Simulation summary

HSE predicts that chalcopyrite GaAgSe2 has a V/N of 25.1 Å^3/atom. Measurements on GaAgSe2 (I-42d) find a volume of 24.42 Å³/atom (diffraction).

GGA-PBEsol predicts that LaLuN2 in P4/mmm has a V/N of 15.8 Å^3/atom.

GGA-PBEsol predicts that In3N2P in Cmc21, orthorhombic has a V/N of 18.2 Å^3/atom.

r2SCAN+rVV10 gives MoNbTe4 in Amm2, orthorhombic a V/N of 26.5 Å^3/atom.

r²SCAN predicts that α-YSF has a V/N of 16.2 Å^3/atom. Experiment gives YSF (P63/mmc) a volume of 19.88 Å³/atom (diffraction).

GGA-PBEsol gives AgTa2 in Fmmm, orthorhombic a V/N of 17.2 Å^3/atom.

HSE predicts that WLi6O6 in R-3, rhombohedral has a V/N of 9.5 Å^3/atom.

PET-MAD-S 1.6 (machine-learned potential) gives RhTa in Pnma, orthorhombic a V/N of 15.8 Å^3/atom.

SevenNet-0 (machine-learned potential) predicts that BaAgPS4 in I-4 has a V/N of 29.6 Å^3/atom.

PET-OMat-S (machine-learned potential) predicts that FePtSb6 in C2/m has a V/N of 25.2 Å^3/atom.

PET-OMat-S (machine-learned potential) gives L10 NiFe in P4/mmm, tetragonal a V/N of 11.2 Å^3/atom. Measurements on it find a volume of 11.49 Å³/atom (diffraction).

GGA-PBEsol predicts that HgAg2GeSe4 in Pmn21, orthorhombic (biaxially strained by +2% in the (001) plane) has a V/N of 26.4 Å^3/atom.

MACE-MPA-0 (machine-learned potential) gives Al4Ni2CuMn in P4/mmm, tetragonal a V/N of 12.6 Å^3/atom.

rVV10 gives ordered WS1.5Se0.5 in R3m, rhombohedral (R3m site ordering, fraction of unlike pairs = 20%) a V/N of 19.2 Å^3/atom.

GGA-PBEsol gives Ta4N5 in I4/m, tetragonal (biaxially strained by -1% in the (100) plane) a V/N of 10.9 Å^3/atom.

GGA-PBEsol predicts that YF3 in Pmmn, orthorhombic has a V/N of 11.5 Å^3/atom. Experiment gives YF3 (Pnma) a volume of 11.96 Å³/atom (diffraction).

CHGNet 0.3.0 (machine-learned potential) predicts that Ni2LaGe in Cmcm, orthorhombic has a V/N of 18.0 Å^3/atom.

GGA-PBEsol gives Au8Rh in I4/mmm, tetragonal (-1.5% uniaxial deformation along [001]) a V/N of 16.6 Å^3/atom.

HSE predicts that Sr2YInTe4 in P2/m has a V/N of 35.3 Å^3/atom.

SevenNet-0 (machine-learned potential) gives KClF6 in R-3m, rhombohedral a V/N of 16.8 Å^3/atom.

r²SCAN predicts that Hg3CdBe3S7 in R3m, rhombohedral (+0.5% uniaxial deformation along [0001]) has a V/N of 20.6 Å^3/atom.

PET-OMAD-S (machine-learned potential) gives pyrite-type GeN2 in Pa-3 (-0.5% biaxial strain in the (001) plane) a V/N of 8.5 Å^3/atom.

rVV10 predicts that C5H8NO3PTe in P21/c, monoclinic has a V/N of 11.6 Å^3/atom.

GGA-PBEsol gives Al4Pt2W in R-3m, rhombohedral a V/N of 15.5 Å^3/atom.

AM05 gives CuCoLa2Mg in P4/mmm, tetragonal a V/N of 24.9 Å^3/atom.

BEEF-vdW gives TaNbSi3C5 in P3m1 (+1% uniaxial strain along [1-100]) a V/N of 12.1 Å^3/atom.

PET-OMat-S (machine-learned potential) gives Na2MnF6 in P-31m a V/N of 13.1 Å^3/atom.

EAM (force field) gives Al3NiCuPt3 in I4mm, tetragonal (biaxially strained by +1% in the (100) plane) a V/N of 14.4 Å^3/atom.

PET-OMat-S (machine-learned potential) gives Ta4RuAu in P4/mmm (remark: doubtful: it relaxed to a cell whose proportions differ from the given one's by over 8%) a V/N of 17.6 Å^3/atom.

SevenNet-l3i5 (machine-learned potential) predicts that In3CuAg12 in P4/mmm, tetragonal has a V/N of 18.5 Å^3/atom.

r2SCAN+D3(BJ)+SOC predicts that C2H6Se6 in P21/c, monoclinic (-1.5% uniaxial deformation along [010]) has a V/N of 18.5 Å^3/atom.

PET-OMAD-S (machine-learned potential) predicts that Zn2Cd3S3Te2 in R3m has a V/N of 26.0 Å^3/atom.